First-principles data

Task: estimate the r2SCAN result for Na2Pb2S3 (space group C2/m) (-0.75% uniaxial strain along [001]) (remark: without LO-TO splitting).
Answer: highest optical phonon frequency at Γ 262 cm⁻¹

Q: What does HSE06 give for Cu<sub>2</sub>AlBS<sub>4</sub> (space group I-4, No. 82) (-0.8% equibiaxial strain in (001)) (remark: without LO-TO splitting)?
A: The highest optical phonon frequency at Γ is 642 cm⁻¹.

Task: estimate the LDA result for HfRhBi (space group F-43m, No. 216) (remark: without LO-TO splitting).
Answer: highest optical phonon frequency at Γ 194 cm⁻¹

Task: estimate the PBEsol result for AgCuTl<sub>2</sub>S<sub>4</sub> (space group I-42m, No. 121) (+3.6% equibiaxial strain in (001), other strain components zero) (remark: without LO-TO splitting).
Answer: highest optical phonon frequency at Γ 260 cm⁻¹

Q: What does PET-OMAD-S (machine-learned potential) give for Ti2N2S (space group I4/mmm) (on the lattice of Hf2N2S) (remark: without LO-TO splitting)?
A: The highest optical phonon frequency at Γ is 491 cm⁻¹.

Task: estimate the PET-MAD-S 1.6 (machine-learned potential) result for In<sub>5</sub>AlAs<sub>3</sub>Bi<sub>3</sub> (space group P3m1, No. 156) (remark: without LO-TO splitting).
Answer: highest optical phonon frequency at Γ 335 cm⁻¹

Task: estimate the rVV10 result for TlGaSSe (space group C2/m) (+3% uniaxial strain along [100], other dimensions held) (remark: without LO-TO splitting).
Answer: highest optical phonon frequency at Γ 265 cm⁻¹

Task: estimate the HSE06 result for ScGeS (space group P4/nmm) (remark: without LO-TO splitting).
Answer: highest optical phonon frequency at Γ 294 cm⁻¹

Task: estimate the HISS result for Ni6SiSb (space group P4/mmm) (remark: without LO-TO splitting).
Answer: highest optical phonon frequency at Γ 326 cm⁻¹

Task: estimate the rigid-ion Morse (force field) result for Mg2GeO4 (space group Fd-3m) (at 6 GPa) (remark: without LO-TO splitting).
Answer: highest optical phonon frequency at Γ 913 cm⁻¹
Experiment gives Mg2GeO4 (Fd-3m) at ambient pressure a highest zone-centre phonon of 777 cm⁻¹ (powder, Raman).

Task: estimate the MACE-MPA-0 (machine-learned potential) result for YNbO4 (space group C2/m) (remark: without LO-TO splitting).
Answer: highest optical phonon frequency at Γ 819 cm⁻¹
Experimentally, YNbO4 (M fergusonite (monoclinic), C2/c) has a highest zone-centre phonon of 832 cm⁻¹ (Raman-active modes only, Raman spectroscopy).

Q: What does PBEsol give for h-TiAl<sub>2</sub> (-3% equibiaxial strain in (100), other strain components zero) (remark: without LO-TO splitting)?
A: The highest optical phonon frequency at Γ is 397 cm⁻¹.

Q: What does PET-OMat-S+D3(BJ) (machine-learned potential) give for Hf<sub>2</sub>SnSSe<sub>5</sub> (space group Cm, No. 8) (remark: without LO-TO splitting)?
A: The highest optical phonon frequency at Γ is 291 cm⁻¹.

Q: What does PBEsol give for TaMo<sub>7</sub> (space group P4/mmm, No. 123) (remark: without LO-TO splitting)?
A: The highest optical phonon frequency at Γ is 266 cm⁻¹.

Q: What does r2SCAN give for Ag<sub>2</sub>CdSnS<sub>4</sub> (space group Pm, No. 6) (uniaxial strain ε = +1.5% along [100]) (remark: without LO-TO splitting)?
A: The highest optical phonon frequency at Γ is 351 cm⁻¹.

Task: estimate the PBEsol result for Sc3PtGa3Si2 (space group P-62m) (remark: without LO-TO splitting).
Answer: highest optical phonon frequency at Γ 327 cm⁻¹